Simulation summary

Calculations on BeZn4Se5 in I-4 with HSE yield a heat of formation of -0.87 eV/atom. With GGA-PBEsol, we obtain for Sn4GeS4Se in R3m a heat of formation of -0.41 eV/atom. Calculations on Sr2MoO5 in I4mm (on the lattice of Ba2MoO5) with HSE yield a mean distance to the closest neighbouring atom of 1.989 Å and a mean distance between the strontium site and the 4 closest atoms of 2.471 Å. Calculations on FePd (iron palladium) in R-3m with MEAM (force field) yield a Hill shear modulus of 47.57 GPa, a VRH-averaged elastic modulus E of 130.5 GPa, a total energy with respect to the CsCl structure type of -181.3 meV atom⁻¹, a Poisson's ratio (Voigt–Reuss–Hill average) of 0.372, a longitudinal wave speed cL in a polycrystal of 4.863 km/s and a transverse sound velocity vt of the polycrystalline aggregate of 2.198 km/s. With HSE06+D3, we obtain for C6H4BrNO3 in P21/c a volume of 12.3 A^3/atom. When C6H4BrNO3 (P21/c) is measured, the volume is 12.58 Å³/atom (293 K, diffraction). With r²SCAN, we obtain for SbGaN2 in P-3m1 (with the lattice vectors of AlGaN2) an incompressibility of 607 GPa. Calculations on Cs4BiPO5 in Cm with r²SCAN yield a calculated smallest direct gap of 2.087 eV. Calculations on UV2 in Fd-3m with r²SCAN (remark: without LO-TO splitting) yield an ω_max(Γ) of 331 cm-1. With SevenNet-0 (machine-learned potential), we obtain for Ga2Al2B3N7 in Imm2 a Hill shear modulus of 145.1 GPa, a VRH-averaged elastic modulus E of 365.9 GPa, a Poisson's ratio (Voigt–Reuss–Hill average) of 0.260, a HV (empirical estimate) of 21.92 GPa, a longitudinal wave speed cL in a polycrystal of 10.07 km/s and a transverse sound velocity vt of the polycrystalline aggregate of 5.731 km/s. With PBEsol+SOC, we obtain for MnFe2Ge3 in Cmmm a calculated band gap of 0.00 eV. Calculations on PtN2 in Pa-3 (-1% biaxial strain in the (111) plane) with N12 (remark: doubtful) yield an electron effective mass of 0.48 m_0. With MACE-MPA-0+D3(BJ) (machine-learned potential), we obtain for In3GaTeSe2S in P2/m a volume of 29.4 A^3/atom. Calculations on ordered In0.75Ga0.25As in I4/mmm (under an applied pressure of 1 GPa) with r²SCAN+D3(BJ) yield an electronic density of states near the Fermi level (within about 0.2 eV) of 0.528 states/eV per atom. Calculations on Si2N2O (disilicon dinitride oxide) in Cmc21 ([100], [010] shear strain component = +3.6%) with PBEsol0 yield a calculated smallest direct gap of 7.221 eV. Calculations on SrYAgSe3 in Cmcm with HSE yield a calculated band gap of 2.24 eV. Calculations on ZrFeZn5 in P4/mmm with PET-OMat-S (machine-learned potential) yield a heat of formation of -0.07 eV/atom. With SOGGA, we obtain for BaRuF6 in R-3m a net magnetic moment μ of 0.25 μ_B/atom. Calculations on InNiSb in F-43m with GGA-PBEsol yield an electronic density of states near the Fermi level (within about 0.2 eV) of 0.368 states/eV per atom, an avg. Fermi velocity vF of 7.439 10⁵ m/s, a Hill shear modulus of 37.43 GPa, a VRH-averaged elastic modulus E of 99.45 GPa, a second-order elastic constant C11 of 158.3 GPa and a second-order elastic constant C12 of 65.80 GPa. With MACE-MPA-0 (machine-learned potential), we obtain for ZrW3O8 in Cm (remark: doubtful: it relaxed to a cell whose proportions differ from the given one's by over 8%) a lowest zone-center optical phonon frequency (negative if imaginary) of 76.71 cm-1. Calculations on IrTe6Br3 in R-3c with r²SCAN+rVV10 yield a unit-cell parameter a of 14.79 Å, a cell length c of 9.845 Å, a ρ of 6.396 g/cm3, a mean distance to the closest neighbouring atom of 2.755 Å, a min. Ir–1NN distance of 2.679 Å and a first-shell Ir bond distance (max.) of 2.679 Å. In experiments on it, a = 14.624, c = 9.848 Å (X-ray cell quoted from ICSD 423673). With GGA-PBEsol, we obtain for Y4GeBiSe2 in Imma (-3% (001) biaxial strain) an electronic density of states near the Fermi level (within about 0.4 eV) of 0.287 states/eV per atom, an energy relative to the unstrained structure of 30.30 meV atom⁻¹ and an average in-plane stress (σxx + σyy)/2 (tensile > 0) of -6.826 GPa. Calculations on C16H8F6O6S2 in P-1 with r²SCAN+D3(BJ) (remark: doubtful) yield an orientationally averaged effective hole mass (harmonic average) of 3.080 m_0. With r²SCAN, we obtain for PtAg3 in Pm-3m (under an applied pressure of 8 GPa) a calculated band gap of 0.00 eV. Calculations on Mn3WO6 in R-3 (-1.5% strain along [11-20], no Poisson relaxation) with LDA+U+SOC (remark: not the ground state) yield a highest spin moment of any atom of 4.549 Bohr magnetons and a magnitude of the largest atomic orbital magnetic moment of 0.020 Bohr magnetons. When unstrained Mn3WO6 (Ni3TeO6-type, R3) is measured, the ordered moment is 4.4 μB (for Mn, 5 K, neutron powder diffraction).